First-principles data

Compound, Space group, Method, Result, measured
As3 Cd1 Ge1 In2 Sb1, "Cm, #8", r2SCAN, lattice constant a 8.711 Å; lattice constant b 8.717 Å; lattice constant c 7.369 Å; density 5.560 g/cm³; mean distance to the nearest neighbour 2.549 Å; β of the conventional cell 125.6 °, -
Be3ZnCd2S4Se2, P1, PBEsol, bulk modulus 76 GPa, -
Al3 N2 P1, "P3m1, #156", HSE06, lowest optical phonon at the zone centre (negative if imaginary) 72.99 cm⁻¹, -
Ru1 Se2, "P4₂/mnm, #136", r2SCAN, formation energy -0.21 eV/atom, "Ru1 Se2 (Pa-3): formation enthalpy -160 kJ/mol (at 298 K, from decomposition pressures)"